DFT results

1. Fe6NiRh5 in Immm, no. 71: r²SCAN magnetisation μ_0M 1.90 T, P(E_F) -81 %
2. EuCd(OH)2Cl2 in P3m1, no. 156: r²SCAN magnetisation μ_0M 0.61 T, P(E_F) 87 %
3. TiMnCoRh in F-43m: r²SCAN magnetisation μ_0M 1.07 T, P(E_F) 77 %
4. Fe13Zn3 in Amm2: r²SCAN magnetisation μ_0M 2.06 T, P(E_F) -50 %
5. Ca10Si6F in I-42m, no. 121: r²SCAN magnetisation μ_0M 0.026 T, P(E_F) -72 %
6. MnFe4Pd15 in P4/mmm, no. 123: r²SCAN magnetisation μ_0M 0.91 T, P(E_F) -48 %
7. CrCo14Ni in P4/mmm: r²SCAN magnetisation μ_0M 1.51 T, P(E_F) -67 %
8. RuIr3Cu2B3 in Amm2, no. 38: r²SCAN magnetisation μ_0M 0.019 T, P(E_F) -7 %
9. Ni5AuSe8 in F-43m, no. 216: r²SCAN magnetisation μ_0M 0.065 T, P(E_F) 61 %
10. Sc6PtBi2 in P-62m, no. 189: r²SCAN magnetisation μ_0M 0.23 T, P(E_F) 41 %
11. Sc3Co7Zn2 in R-3m, no. 166: r²SCAN magnetisation μ_0M 0.63 T, P(E_F) -41 %
12. WMnIr6 in P4/mmm, no. 123: r²SCAN magnetisation μ_0M 0.36 T, P(E_F) 32 %
13. Ba2PtInO6 in Fm-3m: r²SCAN magnetisation μ_0M 0.083 T, P(E_F) -96 %
14. VWMn4 in F-43m, no. 216: r²SCAN magnetisation μ_0M 0.17 T, P(E_F) 14 %
15. CeGdSe3 in Pnma: r2SCAN+rVV10 magnetisation μ_0M 0.090 T
16. CeAg2Ge2 in I4/mmm, no. 139: r²SCAN magnetisation μ_0M 0.11 T, P(E_F) 19 %; vs experiment: saturation moment per atom = 0.32 μB (in a saturating field, along a, 2 K, SQUID magnetisation at 70 kOe along [100])